- YFeCrSi2 (I-4m2): PET-OMat-S (machine-learned potential) G_H 66.89 GPa, Young's modulus (Voigt–Reuss–Hill average) 169.4 GPa, single-crystal elastic constant C11 184.7 GPa, single-crystal elastic constant C12 87.63 GPa, single-crystal elastic constant C13 88.67 GPa, single-crystal elastic constant C33 186.5 GPa
- LaZn3Si(100) surface (I4mm), film thickness 4.2 Å: vdW-DF2 near-Fermi-level density of states (DOS, window half-width ≈ 0.2 eV) 0.626 states/eV per atom
- RbK4CuO2Se (P4/mmm), barium on the rubidium site, 1-in-4 replacement: DFT-PBEsol (remark: doubtful) net μ_spin per cell 0.249 Bohr magnetons, maximum site-projected spin moment 0.004 Bohr magnetons
- La4Sc (I4/mmm): MACE-MPA-0 (machine-learned potential) mean atomic volume 34.4 Å³/atom
- PrNi2Ge2 (I4/mmm), lanthanum on the praseodymium site, 1-in-5 replacement: DFT-PBEsol spin polarization near the Fermi level 51.47 %, net μ_spin per cell 8.047 Bohr magnetons, maximum site-projected spin moment 1.965 Bohr magnetons
- PdCu2Sn2 (P-6m2), Pt substituting for Pd, 1 in 6: DFT-PBEsol near-Fermi-level density of states (DOS, window half-width ≈ 0.4 eV) 0.311 states/eV per atom
- MgY2S4 (Cmc21), neutral vacancy on the yttrium sublattice (6-fold site), 28-atom simulation cell: DFT (LDA) (remark: doubtful) net μ_spin per cell 0.001 Bohr magnetons, maximum site-projected spin moment 0.001 Bohr magnetons
- YScSe2(11-20) surface (R3m), film thickness 7.6 Å: DFT-PBEsol surface energy γ 1.07 J m⁻²
- AlB2-type NbB2, phosphorus on the boron site, 1-in-16 replacement: DFT-r2SCAN near-Fermi-level density of states (DOS, window half-width ≈ 0.4 eV) 0.372 states/eV per atom
- Sc2Al3Ge2, (100) film, about 10 Å thick (on the ordered crystal's own axes), with Mg for the outermost Al: DFT (LDA) calculated E_g 0.00 eV
- NbWMn4 (F-43m), titanium on the tungsten site, 1-in-4 replacement: PET-OMat-S (machine-learned potential) substitution energy -0.57 eV
- BaPtGa (P4/nmm), (100) surface, 9.3 Å film: DFT-r2SCAN average nearest-neighbor distance ⟨d_NN⟩ 2.794 angstrom, separation of the film's two opposite outermost atomic planes 7.229 angstrom, shortest nearest-neighbor distance 2.494 angstrom
- MgHfZrZn (P4mm), (110) surface, 8.7 Å film: DFT-r2SCAN average nearest-neighbor distance ⟨d_NN⟩ 2.853 angstrom, separation of the film's two opposite outermost atomic planes 6.642 angstrom, shortest nearest-neighbor distance 2.756 angstrom
- NiTa2O6 (P42/mnm), Ag substituting for Ta, 12.5% Ag: vdW-DF2 net μ_spin per cell 5.913 Bohr magnetons, maximum site-projected spin moment 1.552 Bohr magnetons
- Ba2SbAs3P2 (P1): PET-OMAD-S (machine-learned potential) mean atomic volume 27.3 Å³/atom
- BaZnOS (Pca21), neutral native sulfur interstitial, 32-atom simulation cell: DD-r2SCANH calculated widest band gap in the vicinity of the Fermi level 4.087 eV, calculated E_LUMO − E_HOMO 4.087 eV [expt.: undoped BaZnOS (Cmcm): band gap = 3.9 eV (powder, diffuse reflectance)]
- Ga2Se2Te (I41md), titanium on the gallium site, 1-in-16 replacement: DFT-PBEsol substitution energy 0.04 eV
- MgScPtCu (F-43m), palladium on the platinum site, 1-in-8 replacement: DFT-r2SCAN length of lattice vector a 6.398 angstrom, average of the 8 shortest interatomic distances from the doping site 2.781 angstrom, volumetric strain based on volume per atom 0.131 %
- InSc3O6 (Cm): DFT (LDA) electron band mass 0.64 m_e
- CuIn2AsSe2 (I-4m2), (100) surface, 4.2 Å film: DFT-r2SCAN surface energy γ 0.39 J m⁻²
- Al3B5N5P3 (Cm): HSEsol electron band mass 0.86 m_e
- RbNdO2(11-20) surface (R-3m), film thickness 3.6 Å: DFT-r2SCAN ionisation energy 2.50 eV
- TaW2 (P63/mmc): DFT-r2SCAN bulk modulus 267 GPa
- Ti3C2O (C2/m), tin on the titanium site (site 1 of 2), 1-in-18 replacement: OFR2 near-Fermi-level density of states (DOS, window half-width ≈ 0.4 eV) 0.350 states/eV per atom
- Cs2RbFeF6(110) surface (Fm-3m), film thickness 9.7 Å: HISS conduction band minimum below the vacuum level 2.17 eV
- Rb3PtH5 (P4/mbm), neutral Rb interstitial, 36-atom cell, from the pure elements: TM (remark: doubtful: it includes the strain energy of another functional's geometry) E_f 1.43 eV
- Ti2MoBi (P4/mmm), neutral titanium antisite on the molybdenum site, supercell size: 32 atoms, reference: pure elements: MACE-MPA-0 (machine-learned potential) E_f -0.05 eV
- La3RhIn3Sn2 (P31m), neutral He interstitial, 27-atom cell: DFT-HSE06 near-Fermi-level density of states (DOS, window half-width ≈ 0.4 eV) 0.332 states/eV per atom
- YScAu2Ge2(11-20) surface (P3m1), film thickness 6.5 Å: DFT-r2SCAN average nearest-neighbor distance ⟨d_NN⟩ 2.690 angstrom, separation of the film's two opposite outermost atomic planes 5.000 angstrom, shortest nearest-neighbor distance 2.572 angstrom
- Be2Re(10-10) surface (P63/mmc), film thickness 11.3 Å: PBEsol+SOC workfunction 4.68 eV
- Ag2Al2STe3 (C2): DFT-HSE06 crystal density 5.045 g/cm³, average nearest-neighbor distance ⟨d_NN⟩ 2.491 angstrom, length of lattice vector a 12.99 angstrom, lattice constant b 6.288 angstrom, c-axis lattice parameter 6.171 angstrom, conventional unit-cell parameter β 116.6 degrees
- Ag2Cu3Al8 (Cmmm), Pt substituting for Ag, 1 in 4: DFT-HSE06 near-Fermi-level density of states (DOS, window half-width ≈ 0.4 eV) 0.221 states/eV per atom